{"compound": "SrPo", "space_group": "Fm-3m, cubic", "method": "r2SCAN", "volume per atom [A^3/atom]": 40.3, "lab value": "volume = 39.23 Å³/atom (diffraction)"}
{"compound": "NbTiZrN3", "space_group": "I4mm, tetragonal", "method": "PET-OMat-S (machine-learned potential)", "volume per atom [A^3/atom]": 11.1}
{"compound": "RhBa2", "space_group": "P42/mnm, tetragonal", "method": "r2SCAN+SOC", "volume per atom [A^3/atom]": 40.9}
{"compound": "AgAlSTe", "space_group": "I212121", "method": "PET-OMat-S (machine-learned potential)", "volume per atom [A^3/atom]": 26.3}